Simulation summary

Formula; Space group; Method; Volume [Å³ per atom]; lab value
KSrBi2 intermetallic; C2/m; r²SCAN; 40.9; -
monoclinic MnLiO2; C2/m; r²SCAN; 9.2; MnLiO2 (Pmmn): volume = 9.23 Å³/atom (diffraction)